First-principles data

| Crystal | Space group | System | experiment | Method | Remark | Result |
|---|---|---|---|---|---|---|
| Al1 Ga1 In1 P3 | P3m1 | +2% biaxial strain in the (0001) plane | - | AM05 | - | total energy per atom referenced to zero strain 8.584 meV atom⁻¹; half-trace of the in-plane stress tensor (compression negative) 3.084 GPa |
| Hf1 Si1 Te1 | P4/nmm | - | - | DFT-HSE06 | - | calculated bandgap energy 0.00 eV |
| ZnO | F-43m | - | ZnO (P63mc): refractive index 2 (visible); ZnO (wurtzite, P63mc): electronic permittivity 3.75 | DFT-PBEsol | doubtful | ε∞ (isotropic average) 6.388; orientationally averaged refractive index in the long-wavelength limit 2.527 |
| Al1 N1 W2 | P6₃/mmc | -3% biaxial strain in the (11-20) plane | - | DFT-PBE | - | volume 12.6 Å³/atom |
| Ag3 Br1 S1 | R3 | on the lattice of Ag3SI | - | DFT-r2SCAN | - | frequency of the lowest Γ-point optical mode (negative values denote imaginary frequencies) 30.41 cm⁻¹ |
| ScIn2AlO6 | R3 | on the lattice of ScGa2AlO6 | - | DFT-PBE | - | average nearest-neighbor distance 1.910 angstrom; ⟨d⟩ from the In site to its 6 NNs 2.127 angstrom |
| Na2 Ni1 O2 | Immm | +3% uniaxial strain along [100] | unstrained Na2 Ni1 O2 (Cmc21): volume 11.84 Å³/atom (diffraction) | DFT-r2SCAN | - | volume 12.4 Å³/atom |
| HfZr | P-6m2 | -1.5% biaxial strain in the (0001) plane | - | PET-OMAD-S (machine-learned potential) | - | frequency of the lowest Γ-point optical mode (negative values denote imaginary frequencies) 72.89 cm⁻¹ |
| C2 Ge1 Si3 | P3m1 | - | - | DFT-PBE | - | average DOS within approximately ±0.2 eV of the Fermi level 0.258 states/eV per atom |
| Cd1 Hg1 Te3 Zn1 | Imm2 | - | - | DFT-PBEsol | doubtful: the gap is so narrow that the bands may be inverted | electron effective mass m* 0.02 mₑ |
| Co2 O4 Si1 | Fd3̄m | spins ferromagnetic | Co2 O4 Si1 (Pnma): volume 10.62 Å³/atom (diffraction) | DFT-PBEsol | - | volume 9.4 Å³/atom |
| Ag3 As1 Ca3 P1 Sb1 | P6̄ | +1% biaxial strain in the (0001) plane, other dimensions held | - | SevenNet-0 (machine-learned potential) | - | total energy per atom referenced to zero strain 1.549 meV atom⁻¹; half-trace of the in-plane stress tensor (compression negative) 1.079 GPa |
| Se5S | C2 | - | - | PBE+D3(BJ) | - | electron effective mass m* 0.13 mₑ |
| Ge1 Ni2 Pt2 Si3 | Pm | - | - | DFT-PBEsol | - | average DOS within approximately ±0.2 eV of the Fermi level 0.275 states/eV per atom |
| S1 Se3 Sn2 | P3̄m1 | -0.5% biaxial strain in the (0001) plane | - | PBE+D3 | - | electron effective mass m* 0.32 mₑ |
| Hf1 Si8 Ti1 Zr2 | Amm2 | - | - | DFT-PBEsol | - | volume 15.6 Å³/atom |